Formula  Symmetry  Method  Volume [Å³ per atom]  measured
GaAl6Sb7  R3m  r2SCAN  29.4  -
YBeSi  I41md  r2SCAN  17.5  -
Sm7Mo7O30  P-1  r2SCAN+U  12.4  -
GaB2  P6/mmm  r2SCAN  9.4  -
AgBS2  Ima2  r2SCAN+rVV10  17.1  -
NdCd3P3  P63/mmc  r2SCAN  23.9  -
Ba2MgMoO6  Fm-3m  r2SCAN+U  13.3  -
BiScO4  Cmmm  r2SCAN  12.9  -
bismuth pyrotitanate  Ima2  r2SCAN+U  13.0  -
6R-tantalum(IV) sulfide  -  r2SCAN+rVV10  19.4  TaS2 (Fmm2): volume 35.06 Å³/atom (diffraction)
Na4ReO5  P-1  r2SCAN  11.6  -
MgGa2SnN4  I-42m  r2SCAN  12.6  -